Computed values

formula  symmetry  system  experiment  functional  calculated smallest direct gap [eV]
α-cristobalite SiO2(001) surface  -  12.4 Å thick film  bulk SiO2 (P42/mnm): optical gap = 8.75 eV (single crystal, 290 K, optical absorption threshold)  DFT-HSE06  5.431
MgScGaO4(11-20) surface  R3m, no. 160  8.2 Å thick film  -  DFT-PBE  3.042
ferroelectric LiNbO3(11-20) surface  R3c, no. 161  7.8 Å thick film  bulk LiNbO3 (R3c): smallest direct gap = 4.12 eV (optical absorption)  HSE06@PBE  4.938
SrBiS2F  P4/nmm, no. 129  -  optical gap = 1.07 eV (at an unstated temperature, by optical absorption, on a powder)  HSE06@PBE  1.127
KMgAs(100) surface  P4/nmm, no. 129  4.6 Å thick film  -  HSE06@PBE  1.610
hexagonal GeO2(0001) surface  -  7.6 Å thick film  bulk GeO2 (hexagonal, quartz type, P3121): band gap = 6.6 eV  DFT-HSE06  4.466
M'-YTaO4(010) surface  P2/c, no. 13  16.6 Å thick film  bulk YTaO4 (C2/c): optical gap = 5.0 eV (single crystal, absorption edge from Tauc plots of polarized transmittance)  r2SCAN+D3(BJ)  4.814
SnSiO4  C2221  -  -  DFT-HSE06  4.929
HfSSe  P3m1, no. 156  sheet, layer count 5  -  HSE06@PBE  2.479
CaMoO4(001) surface  I4_1/a, no. 88  5.5 Å thick film  bulk CaMoO4 (I41/a): band gap = 4.76 eV (single crystal, optical absorption edge)  DFT-HSE06  5.216
chalcopyrite CuInS2  I-42d  (110) surface, 5.8 Å film  bulk CuInS2 (I-42d): band gap = 1.5 eV (optical absorption and thermoreflectance)  DFT-HSE06  2.045
zinc-blende ZnO(110) surface  -  4.8 Å thick film  bulk ZnO (zinc blende, F-43m): band gap = 3.27 eV  HSE06@PBE  3.170
Ga3PAs2(100) surface  Imm2, no. 44  6.0 Å thick film  -  PBE0@PBE  2.217
Al2NP  P-4m2, no. 115  -  -  DFT-r2SCAN  2.145
zinc-blende GaAs  -  -  band gap = 1.42 eV (cubic, direct)  HSE06@PBE  0.769
LiInTe2(11-20) surface  P3m1, no. 156  11.3 Å thick film  bulk LiInTe2 (chalcopyrite, I-42d): band gap = 1.46 eV  DFT-PBEsol  0.926
MoSTe  P-3m1, no. 164  sheet, thickness 1 layer  -  GLLB-SC  1.987
Sc4AlGaN6(010) surface  C2/m, no. 12  9.2 Å thick film  -  r2SCAN0  2.936
β-GaSe  P63/mmc  sheet, 1 layer  bulk GaSe (P63/mmc): smallest direct gap = 1.97 eV (powder, diffuse reflectance)  DFT-r2SCAN  2.681
SrCu2S2  I4/mmm, no. 139  -  -  r2SCAN0  2.919
α-SnO  -  sheet, layer count 2  bulk SnO (P4/nmm): smallest direct gap = 2.27 eV  DFT (LDA)  2.136
sinoite (Si2N2O)  -  (110) face, 18.8 Å thick film  -  HSE06@PBE  5.486
GaAl4As5  I-4  (100) surface, 18.0 Å film  -  DFT-PBEsol  0.688
Ge2NBr  Pmn21  sheet, 1 layer  -  HSE06@PBE  1.700